Computed values

1. NbN (niobium nitride) (I4_1md, No. 109): DFT (LDA) volume 10.5 Å³ per atom [expt.: NbN (Fm-3m): volume 10.50 Å³/atom (diffraction)]
2. Zr2InC MAX phase (P6_3/mmc, No. 194), biaxial ε∥ = +3%, (0001) plane: DFT (PBEsol) volume 18.6 Å³ per atom
3. PbHfO2S (P4/mmm), at 3 GPa: DFT (PBE) cell length a 4.112 Å, lattice constant c 5.133 Å, density ρ 8.605 g/cm3, mean distance to the closest neighbouring atom 2.328 Å, avg. NN distance at the Pb site (4 neighbors) 2.907 Å
4. Sr2AlTaO6 (strontium aluminum tantalate) (C2/m, No. 12), uniaxial strain ε = -1.5% along [010]: DFT (PBE) (remark: doubtful) volume 12.1 Å³ per atom
5. Li2SbNbO6 (R-3, No. 148), uniaxial strain ε = +0.75% along [0001]: MACE-MPA-0 (machine-learned potential) (remark: without LO-TO splitting) top zone-centre optical mode 798 cm⁻¹
6. 4H-zinc sulfide (P6_3mc, No. 186): DFT (PBEsol) min. optical phonon freq. at Γ (imag. as negative) 56.88 cm⁻¹
7. MgTiO3 (P4mm): AM05 volume 12.5 Å³ per atom [expt.: MgTiO3 (R-3): volume 10.26 Å³/atom (diffraction)]
8. HfNbCN (P2/m, No. 10): r2SCAN+D3(BJ) DOS within ~0.4 eV of EF 0.312 states/eV per atom, energy relative to the R3m ordering 8.336 meV per atom
9. magnesium copper fluoride (MgCuF4) (Cmmm, No. 65): DFT (PBE) volume 11.6 Å³ per atom
10. SrO (P63/mmc), started as wurtzite: DFT (PBEsol) volume 19.9 Å³ per atom [expt.: SrO (Fm-3m): volume 17.01 Å³/atom (diffraction)]
11. Li2ZnOSe (P4/mmm, No. 123), uniaxial [100] strain of +2.4%, laterally clamped: PBE0 (remark: doubtful: the step to a band edge, which was taken from another method's bands, may not hold here) theoretical band gap Eg 1.81 eV
12. bcc chromium: DFT (PBEsol) volume 11.2 Å³ per atom [expt.: volume 11.99 Å³/atom (diffraction)]